Calculations on In2Al3As5 (Cm) with r²SCAN+rVV10 yield an energy of formation of -0.50 eV/atom.
Calculations on Mg2NiSi (P63/mmc) with r2SCAN yield an energy of formation of -0.28 eV/atom.
Calculations on Sr2Ca6Ir (#225) with HSE06 (remark: doubtful: it includes the strain energy of another functional's geometry) yield an energy of formation of -0.13 eV/atom.
With r²SCAN+SOC, we obtain for TaNbVW9 (#44) an energy of formation of -0.07 eV/atom.
With PET-OMAD-S (machine-learned potential), we obtain for B2 ScIr (#221) an energy of formation of -1.01 eV/atom. Measurements on ScIr (Pm-3m) find a formation enthalpy of -180 kJ/mol (give or take 0.031, by direct synthesis calorimetry).
Calculations on Mg4ZnSTe4 (P1) with LDA (remark: doubtful: it includes the strain energy of another functional's geometry) yield an energy of formation of -0.83 eV/atom.
With PBEsol, we obtain for Ni7GaP2 (#139) an energy of formation of -0.51 eV/atom.
Calculations on In2SbBi (#122) with MACE-MPA-0 (machine-learned potential) yield an energy of formation of -0.05 eV/atom.
With N12, we obtain for Co3Ni2Ag3 (#65) an energy of formation of 0.37 eV/atom.
With MACE-MPA-0 (machine-learned potential), we obtain for Zn4Ge4TeSe3 (P3m1) an energy of formation of -0.02 eV/atom.
With optB88-vdW, we obtain for Sn5Se5S (#12) (remark: doubtful: it includes the strain energy of another functional's geometry) an energy of formation of -0.46 eV/atom.
Calculations on 3R-Y2Ni7 with PBEsol yield an energy of formation of -0.38 eV/atom.
With PBEsol, we obtain for MgCd6SeTe6 (#160) an energy of formation of -0.48 eV/atom.
With HSE06, we obtain for TiCo (#63) (remark: doubtful: it includes the strain energy of another functional's geometry) an energy of formation of -0.17 eV/atom. When TiCo (Pm-3m) is measured, the formation enthalpy is -82.6 kJ/mol (298 K, direct synthesis calorimetry).
Calculations on Pd4Ge (#65) with PET-MAD-S 1.6 (machine-learned potential) yield an energy of formation of -0.31 eV/atom.
With HSE06, we obtain for BeCd4SSe4 (R3m) an energy of formation of -0.73 eV/atom.
Calculations on Ca2PbSnO6 (#14) with r2SCAN yield an energy of formation of -2.22 eV/atom.
With r2SCAN, we obtain for Sc6S5 (#12) an energy of formation of -1.96 eV/atom.
With PBEsol, we obtain for Li4Hf3TiRh4Pb4 (#215) an energy of formation of -0.48 eV/atom.
With MS-B86bl, we obtain for Nb3Ru (#63) (remark: doubtful: it includes the strain energy of another functional's geometry) an energy of formation of -0.23 eV/atom.
Calculations on Sc5Cu4Al (#123) with r²SCAN+D3(BJ)-ATM yield an energy of formation of -0.34 eV/atom.
With HSE06, we obtain for Zr4AsSeS4 (#8) (remark: doubtful: it includes the strain energy of another functional's geometry) an energy of formation of -1.61 eV/atom.
With PET-OMAD-S (machine-learned potential), we obtain for Ta5WAu2 (#115) an energy of formation of -0.02 eV/atom.
Calculations on Ba12Al2Zn (I4/m) with PET-OMAD-S (machine-learned potential) yield an energy of formation of -0.05 eV/atom.
Calculations on Fe2Co5Ni5 (#12) with PET-OMat-S (machine-learned potential) yield an energy of formation of -0.02 eV/atom.
With PBEsol, we obtain for PtBi2Se (R-3m) an energy of formation of -0.23 eV/atom.
Calculations on YCoSb2 (#129) with LDA (remark: doubtful: it includes the strain energy of another functional's geometry) yield an energy of formation of -0.65 eV/atom.
With HSE06, we obtain for RbUAuTe3 (#63) (remark: doubtful: it includes the strain energy of another functional's geometry) an energy of formation of -1.07 eV/atom.
With r2SCAN, we obtain for Hf2In4Ga (#127) an energy of formation of -0.29 eV/atom.
Calculations on Ra2Bi3SbO12 (#5) with r2SCAN yield an energy of formation of -1.65 eV/atom.
With mBEEF, we obtain for HfTiNi2 (P21/m) (remark: doubtful: it includes the strain energy of another functional's geometry) an energy of formation of -0.50 eV/atom.
Calculations on In3Al2N4As (#160) with r2SCAN yield an energy of formation of -0.39 eV/atom.